First-principles data

Task: estimate the r2SCAN+rVV10 result for cubic Na3Ca2Th3F18 in Im-3m.
Answer: formation energy -4.02 eV/atom

Q: What does r2SCAN+rVV10 give for hexagonal Rh2PtGeBi2 in P6_3/mmc?
A: The magnetic moment per atom is 0.00 Bohr magnetons per atom.

Task: estimate the r²SCAN result for rutile SnO2 in P42/mnm.
Answer: shear modulus of elasticity 99 GPa and Young's modulus E 256 GPa
Measurements on it find a shear modulus of 98 GPa (polycrystal, ultrasonic) and a Young's modulus of 263 GPa (298 K).

Task: estimate the r2SCAN+rVV10 result for the (0 1 0) surface plane of monoclinic (SF6)(F2) in C2/c.
Answer: specific surface energy 0.09 J/m²

Task: estimate the LDA result for cubic Mg6Nb21C26 in Fm-3m.
Answer: magnetic moment per atom 0.00 Bohr magnetons per atom

Task: estimate the r²SCAN result for hexagonal Sc6In2N5 in P6_3/mmc.
Answer: formation energy -1.75 eV/atom

Task: estimate the PBEsol ΔSCF, scaled to measurement result for cubic K2LiGdH6 in Fm-3m (remark: in a strongly distorted host).
Answer: est. first 4f-to-5d transition energy of Ce(III) in absorption 2.16 eV

Task: estimate the r²SCAN result for V_{Ge}[0] in MAX-phase niobium germanium carbide.
Answer: change in total supercell magnetisation on introducing a vacancy 0.00 Bohr magnetons

Task: estimate the r²SCAN result for the (100) surface of Ti3Co2BeO in Fd-3m.
Answer: specific surface energy 2.60 J/m²

Q: What does r²SCAN give for AlB2-type manganese diboride in P6/mmm?
A: The maximum magnetic moment on an individual atom is 2.90 Bohr magnetons, the saturation magnetic polarisation J_s is 0.00 T, the magnitude of the spin polarization at the Fermi level is 0.00 % and the FM stabilisation energy against the most favourable competing order is -212 meV per magnetic atom.
Measurements on it find an ordered moment of 2.6 μB (powder, for Mn, neutron diffraction) and a saturation moment per atom of 0.0833 μB (AlB2 type, bulk magnetic measurements).

Q: What does r²SCAN give for hexagonal SrZnGe in P6_3/mmc?
A: The mean formation energy of a set of vacancies is 1.80 eV.

Task: estimate the r²SCAN result for rhombohedral ordered PbHf0.8Zr0.2O3 in R3m.
Answer: low-frequency dielectric constant 43.7

Task: estimate the r²SCAN result for hexagonal Mn4VN5 in P6_3/mmc.
Answer: computed band gap 0.00 eV

Q: What does r²SCAN give for tetragonal LiMg6Ni in I4/mmm?
A: The magnetic moment per atom is 0.00 Bohr magnetons per atom.

Q: What does DD-r2SCANH with spin-orbit coupling give for Mg5TeSe4 in I4/mmm?
A: The lowest direct band-to-band transition energy minus band gap in DD-r2SCANH is 0.21 eV.

Q: What does r2SCAN+rVV10 give for Nd7B8C8TeSeS3 in P1?
A: The volume per atom is 14.8 Å³/atom.

Task: estimate the r2SCAN+rVV10 result for orthorhombic zinc iodide (ZnI2) in Fdd2.
Answer: computed band gap 3.70 eV
In experiments on ZnI2 (I41/acd), the band gap is 4.75 eV.

Task: estimate the r²SCAN result for tetragonal KIr8Ga6Bi2 in P4/mmm.
Answer: magnetic moment per atom 0.00 Bohr magnetons per atom

Task: estimate the r²SCAN result for the (2 1 0) surface plane of orthorhombic cobalt monoboride (CoB) in Pnma (remark: on (210), N next to B and Co, H to Co).
Answer: r2SCAN activation energy for NH3 dissociation from the gas phase 0.17 eV, E_a(NH3* dissociation, r2SCAN) 1.30 eV and r2SCAN TS energy for NH3 dissociation relative to the gas-phase molecule and clean surface 0.17 eV

Q: What does r2SCAN+rVV10 give for tetragonal ordered Na3Sb0.5P0.5 in I4_1/amd?
A: The magnetic moment per atom is 0.00 Bohr magnetons per atom.

Q: What does HSE06 give for cubic ordered Hg0.5Zn0.5In2Se4 in F-43m?
A: The computed band gap is 0.74 eV.

Q: What does r²SCAN give for the (1 1 0) orthorhombic NbPtAl surface in Cmcm?
A: The specific surface energy is 1.99 J/m².

Task: estimate the r²SCAN result for rhombohedral Rb5AgP2 in R-3m.
Answer: density 3.62 g cm⁻³, decomposition energy (negative if stable) 8 meV per atom and cohesive energy per atom 2.02 eV/atom

Q: What does HSEsol give for triclinic KAg15Cd8Si8Se24S8 in P1 (without spin polarization)?
A: The formation energy is -0.50 eV/atom.